| Formula | Symmetry | System | observed | Theory | Remark | Result |
|---|---|---|---|---|---|---|
| yuanjiangite (AuSn) | - | - | volume 22.35 Å³/atom (diffraction) | PET-MAD-S 1.6 (machine-learned potential) | - | average volume per atom 23.0 Å^3/atom |
| L10 NiPd | P4/mmm, #123 | (1 1 0) surface plane, 9.4-Å-thick slab | - | r2SCAN meta-GGA | - | net magnetic moment μ 0.63 μ_B/atom |
| Al2GaInO6 | R3, #146 | - | - | DFT (PBEsol) | - | effective mass of electrons 0.29 m0 |
| Cd2MgO2S2Zn | Amm2, #38 | neutral Zn_i, 32-atom cell, chemical potentials of the pure elements | - | optB86b-vdW | doubtful: it includes the strain energy of another functional's geometry | formation energy 1.65 eV |
| ZrMoN2 | P-6m2 | (11-20) surface, 9.0 Å film | - | BLYP | - | N(E) within ~0.2 eV of E_F 0.700 states/eV per atom |
| ilmenite-type lithium tantalate | - | (0001) surface plane, 14.5-Å-thick slab | - | DFT (PBE) | - | ionization potential (IP) 6.73 eV |
| sodium yttrium sulfide | R-3m, #166 | neutral Y_Na, supercell of 28 atoms | NaYS2 (R-3m): band gap 4.01 eV (doped, band edge in photoluminescence excitation) | DFT (PBE) | - | computed widest band gap in the vicinity of the Fermi level 2.045 eV; computed energy separation between the highest filled and lowest empty states 0.000 eV |
| GaInSe2 | Cm, #8 | two-dimensional (2D) nanosheet, 3L | - | HSE06@PBE | - | E_vac − E_CBM 4.19 eV |
| Al8GaInP10 | Pm, #6 | - | - | PET-OMat-S (machine-learned potential) | - | average volume per atom 21.4 Å^3/atom |
| HfO8Sn3 | Pmmm, #47 | - | - | WC | - | computed widest band gap in the vicinity of the Fermi level 1.530 eV; computed energy separation between the highest filled and lowest empty states 1.530 eV |
| HfN6Nb2TaTi2 | Pmm2, #25 | - | - | DFT (PBE) | - | Ta–neighbour distance averaged over the 6 closest atoms 2.233 Å |
| NiPtGeSi | Pmn21 | (100) surface, 7.1 Å film | - | r2SCAN meta-GGA | - | vacuum work function 4.85 eV |
| chalcopyrite copper gallium diselenide | - | neutral Va_Se, 32-atom cell, chemical potentials of the pure elements | - | PET-OMAD-S+D3(BJ) (machine-learned potential) | - | formation energy 2.63 eV |
| As2Ba2Cd | Cmc2_1, #36 | (1 0 0) surface plane, 9.1-Å-thick slab | - | PBE+D3 | - | ionization potential (IP) 3.41 eV |
| AgAl4Co | R-3m, #166 | (11-20) surface plane, 8.3-Å-thick slab | - | r2SCAN meta-GGA | - | vacuum work function 4.47 eV |
| In2PSb | P3m1, #156 | (11-20) surface plane, 4.4-Å-thick slab | - | DFT (PBEsol) | - | E_vac − E_CBM 3.69 eV |